Simulation summary

Compound  Space group  Case  Functional  Remark  Result  observed
monoclinic Pt2Ir2SiGe3  No. 6  -  DFT-LDA  -  volume 15.3 Å³/atom  -
tetragonal Rb2Sn2H5Br  No. 123  under an applied pressure of 1 GPa  GGA-PBE  doubtful  density of states within about 0.2 eV of the Fermi level 0.061 states/eV per atom  -
half-Heusler MgCuBi  F-43m  +1.5% biaxial strain in the (110) plane  r2SCAN meta-GGA  -  density of states within about 0.2 eV of the Fermi level 0.164 states/eV per atom; mean Fermi velocity 7.235 10⁵ m/s; energy relative to the unstrained cell 3.783 meV/atom; mean in-plane stress, positive in tension 1.770 GPa  -
MnWO4  P2/c  +3% biaxial strain in the (100) plane  GGA-PBEsol  -  lattice constant a 4.606 Å; lattice constant b 5.893 Å; lattice constant c 5.126 Å; density 7.229 g/cm³; mean distance to the nearest neighbour 1.897 Å; shortest distance from W to its first shell of neighbours 1.808 Å  MnWO4 (P2/c): a = 4.83, b = 5.76, c = 4.994 Å (X-ray diffraction, on the paper's own axes); unstrained MnWO4 (monoclinic, P2/c): density = 7.2 g/cm³ (298 K)
Zn3P2  Ia-3  -  GGA-PBEsol  doubtful: the gap is so narrow that the bands may be inverted  hole mass (harmonic mean over directions) 0.203 m_e  -
calcite calcium carbonate  No. 167  -  GGA-PBE  -  calculated band gap 5.02 eV  -
monoclinic IrNi3GeSi3  No. 6  -  r2SCAN meta-GGA  -  density of states within about 0.2 eV of the Fermi level 0.259 states/eV per atom  -
tetragonal MnCuZnAl  No. 99  under an applied pressure of 4 GPa  DFT-LDA  -  net magnetic moment 0.56 μB/atom  -
hexagonal Zr2SnO3  No. 187  -  MACE-MPA-0 (machine-learned potential)  doubtful: it relaxed to a cell whose proportions differ from the given one's by over 8%  volume 17.2 Å³/atom  -
TiBiFe2O6  R3  -0.75% uniaxial strain along [0001]  GGA-PBEsol  not the ground state  net magnetic moment 0.90 μB/atom  -
orthorhombic CaSrTi2O6  No. 38  -3% (001) biaxial strain  r2SCAN meta-GGA  -  mean in-plane stress, positive in tension -12.37 GPa  -
NaZnHCl2  Pmmm  at 10 GPa  DFT-LDA  -  mean electron effective mass 0.66 m_e  -